Computed values

HfZrO4 (space group I-4m2), at 2.5 GPa by HSE06 → calculated electronic band gap 5.50 eV
Sn₂Pb₃Se₂Te₃ (space group R3m) by HSE06 → calculated Eg (direct) 0.635 eV
HfAs (space group P4/nmm) by r²SCAN (remark: doubtful) → resistivity–mean free path product in the basal plane 9.890 10⁻¹⁶ Ω m², ρ0λ along c 9.843 10⁻¹⁶ Ω m²
PbMg₄Se₅ (space group Imm2), lattice parameters set to PbCd₄Se₅ values by HSE06 → calculated Eg (direct) 2.625 eV
Ca₄Ga₂Al (space group R3̄m) by SevenNet-0 (machine-learned potential) → polycrystalline shear modulus in the Voigt-Reuss-Hill approximation 8.46 GPa, E_VRH 23.15 GPa, stiffness matrix element C11 44.54 GPa, stiffness matrix element C12 30.89 GPa, stiffness matrix element C13 17.44 GPa, stiffness matrix element C33 45.13 GPa
Ta2VN3 (space group Amm2) by SevenNet-0 (machine-learned potential) → incompressibility 317 GPa
RbNa₂P (space group Fm3̄m) by MACE-MPA-0+D3(BJ) (machine-learned potential) (remark: without LO-TO splitting) → highest-frequency Γ mode without LO–TO splitting 176 cm-1
TaZn₃ (space group P4/mmm) by SevenNet-0 (machine-learned potential) (remark: doubtful: it relaxed to a cell whose proportions differ from the given one's by over 8%) → heat of formation -0.12 eV/atom
MgMoN₂ (space group P6₃/mmc), +0.8% uniaxial deformation along [112̄0] by DD-r2SCANH → calculated Eg (direct) 2.182 eV
Ir3Te8 (space group R-3) by PET-OMAD-S (machine-learned potential) → heat of formation -0.24 eV/atom
Ti2Au3 (space group P4/nmm) by LDA (VWN) → DOS near EF (about ±0.2 eV) 0.663 states/eV per atom, maximum site-projected spin moment 0.000 μ_B
AgCuSn (space group P6̄m2), lattice parameters set to AgCuGa values by r²SCAN → DOS near EF (about ±0.2 eV) 0.222 states/eV per atom, average vF 9.700 10⁵ m/s
ZnS (space group P3m1), +2% biaxial strain in the (10-10) plane, other dimensions held by GGA-PBEsol (remark: without LO-TO splitting) → highest-frequency Γ mode without LO–TO splitting 323 cm-1; vs experiment: unstrained ZnS (F-43m): highest zone-centre phonon = 277 cm⁻¹ (Raman scattering at room temperature)
NaLiAg₂HfS₄ (space group P4̄2m), (001) plane strained biaxially by -2% by GGA-PBEsol → low-frequency dielectric constant 6.5
Y4Au3Li (space group P4/mmm), +2.4% biaxial strain in the (001) plane, other dimensions held by vdW-DF-C09 → DOS near EF (about ±0.2 eV) 0.695 states/eV per atom, E_strain 14.06 meV per atom, average in-plane stress (σxx + σyy)/2 (tensile > 0) 3.904 GPa
YHBrI (space group P6₃mc), +2% uniaxial deformation along [0001] by rVV10 (remark: without LO-TO splitting) → highest-frequency Γ mode without LO–TO splitting 986 cm-1